Q: What does ωB97X give for O4Sc2Zn (R3m)?
A: The calculated smallest direct gap is 9.699 eV.

Q: What does MGGAC give for TiGeO4 (C2221)?
A: The calculated smallest direct gap is 5.224 eV.

Task: estimate the MN15-L result for Al2AsInP2 (Imm2).
Answer: calculated smallest direct gap 1.421 eV

Task: estimate the PBEsol result for AsRuTe (P21/c).
Answer: calculated smallest direct gap 1.212 eV

Task: estimate the LDA result for Ba2O6PdZr (Fm-3m).
Answer: calculated smallest direct gap 1.078 eV

Task: estimate the MVS result for 3R-AgAlO2 (-1% biaxial strain parallel to (0001)).
Answer: calculated smallest direct gap 3.534 eV

Task: estimate the HSE12s result for monoclinic BaBiO3 (C2/m).
Answer: calculated smallest direct gap 2.221 eV

Q: What does PBEsol give for CaO6Ta2 (P4/mmm) (lattice parameters set to SrTa2O6 values)?
A: The calculated smallest direct gap is 2.721 eV.

Q: What does HSE06 give for Pb2Zn2Se3Te (R3m) (on the lattice of Cd2Zn2Se3Te)?
A: The calculated smallest direct gap is 1.448 eV.

Q: What does HSE06 give for O3Sc2 (P63/mmc) (lattice parameters set to In2O3 values)?
A: The calculated smallest direct gap is 4.734 eV.
When unstrained O3Sc2 (Ia-3) is measured, the optical gap is 5.65 eV (polycrystal, Tauc analysis of the UV absorption edge).

Q: What does DD-RSH-CAM give for HfS4Sn (P-3m1)?
A: The calculated smallest direct gap is 2.832 eV.

Task: estimate the r2SCAN+rVV10 result for As2Ga6InP5 (R3m) (-0.75% [11-20] uniaxial strain).
Answer: calculated smallest direct gap 0.804 eV

Q: What does HSE06 give for Ga2Al3P3As2 (R3m) (+1% biaxial strain in the (0001) plane, other dimensions held)?
A: The calculated smallest direct gap is 2.120 eV.

Task: estimate the evGW0@r2SCAN result for Hg2Pb3Se3Te2 (Cm) (lattice parameters set to Cd3Hg2Se3Te2 values).
Answer: calculated smallest direct gap 1.329 eV

Q: What does r2SCAN give for CdKNaS2 (I-4m2)?
A: The calculated smallest direct gap is 1.962 eV.

Task: estimate the HSE06 result for RbKBaSrCl6 (R3).
Answer: calculated smallest direct gap 6.569 eV

Q: What does r2SCAN give for GaN3Sc2 (I4/mmm) (under biaxial strain of +2% in the (001) plane, other dimensions fixed)?
A: The calculated smallest direct gap is 0.964 eV.

Task: estimate the DD-RSH-CAM result for PtSSe (C2/m) (-1.2% biaxial strain parallel to (100)).
Answer: calculated smallest direct gap 1.758 eV

Task: estimate the DD-RSH-CAM result for BaMg3Te4 (P63/mmc).
Answer: calculated smallest direct gap 2.159 eV

Q: What does r2SCANh give for Ga2InPSb2 (I-4m2)?
A: The calculated smallest direct gap is 0.729 eV.

Task: estimate the HSE06 result for Ba2O5RbTa (Immm).
Answer: calculated smallest direct gap 4.841 eV, shear modulus (Hill average) 36.78 GPa, Young's modulus (Hill average) 96.76 GPa, Poisson's ratio (Hill average) 0.315, longitudinal speed of sound in a polycrystal 4.596 km/s and transverse speed of sound in a polycrystal 2.387 km/s

Q: What does r2SCAN give for ordered LiBeP0.5Sb0.5 (P4mm)?
A: The calculated smallest direct gap is 1.260 eV.

Task: estimate the GW (G0W0@r2SCAN) result for Ca2ZrSnN4 (P2/m) (at 4 GPa).
Answer: calculated smallest direct gap 2.212 eV

Task: estimate the MGGAC result for NaO3Ta (Cmmm).
Answer: calculated smallest direct gap 3.606 eV
In the lab, NaO3Ta (perovskite, Pnma) shows a band gap of 4.0 eV (powder, solid-state synthesis at 850 °C).